Computed values

| compound | space group | system | lab value | theory | volume [Å³ per atom] |
|---|---|---|---|---|---|
| K2TeI2Br4 | I4/m | - | - | r2SCAN+rVV10 | 35.5 |
| GaCuMg | Imma | - | - | r2SCAN | 15.4 |
| Sn2SiSF6 | P1 | - | - | r2SCAN+rVV10 | 16.4 |
| Lu4S5 | I4/m | - | - | PBEsol | 20.6 |
| Pd6SbTe2 | I4mm | - | - | r2SCAN | 19.2 |
| Al2GaV | P4_2/mmc | - | - | r2SCAN | 14.3 |
| ReTlO4 | P2_1 | NM calculation | ReTlO4 (P21/c): volume = 18.22 Å³/atom (diffraction) | r2SCAN | 19.1 |
| Zn3O2S | Cmc2_1 | - | - | HSE06 | 14.2 |
| LiMgPt2Sb2 | P-4m2 | - | - | r2SCAN | 20.1 |
| K2SiAs2 | Ibam | - | - | r2SCAN | 29.6 |
| Na3H2 | Pm-3m | - | - | r2SCAN | 19.7 |
| KI3Cl2 | P21/m | - | - | r2SCAN+rVV10 | 36.4 |